defect chalcopyrite zinc gallium telluride / PET-OMAD-S (machine-learned potential) / compression modulus: 33 GPa [expt.: ZnGa2Te4 (alloy, I-42m): bulk modulus 39.8 GPa (295 K, diamond-anvil X-ray diffraction to 12.1 GPa)]
Sr4TeS3 (Pm-3m) / DFT-PBEsol / compression modulus: 47 GPa
cubic Si4Ge3C (P-43m) / DFT-PBEsol / compression modulus: 99 GPa
cubic niobium monoxide (Pm-3m) / DFT-PBEsol / compression modulus: 265 GPa
delafossite cuprous aluminate (R-3m) / BLYP / compression modulus: 141 GPa [expt.: bulk modulus 200 GPa (high-pressure X-ray diffraction)]
half-Heusler MgNiBi / PET-OMAD-S (machine-learned potential) / compression modulus: 72 GPa
rocksalt rubidium hydride / DFT-PBE / compression modulus: 11 GPa [expt.: bulk modulus 10 GPa (powder, high-pressure X-ray diffraction)]
tetragonal TaCuNiAl (P4mm) / DFT-PBEsol / compression modulus: 182 GPa
zircon-type yttrium orthovanadate / PET-OMAD-S (machine-learned potential) / compression modulus: 133 GPa [expt.: bulk modulus 138 GPa]
orthorhombic GaInSb2 (C222) / SevenNet-l3i5 (machine-learned potential) / compression modulus: 47 GPa
cubic CoCuAl2 (Fm-3m) / EAM (force field) / compression modulus: 80 GPa
tetragonal NbSiC2 (P-4m2) / DFT-PBE / compression modulus: 189 GPa
tetragonal Al2GaP2As (I-4m2) / GFN1-xTB (tight binding) / compression modulus: 68 GPa
rocksalt cesium fluoride (Fm-3m) / DFT-PBEsol / compression modulus: 26 GPa [expt.: bulk modulus 25 GPa (295 K, average of room-temperature measurements in Landolt-Börnstein)]
trigonal MgB2C2 (P-3m1) / DFT-PBEsol / compression modulus: 232 GPa
tetragonal Al2TaRu3 (P4/mmm) / DFT-PBEsol / compression modulus: 237 GPa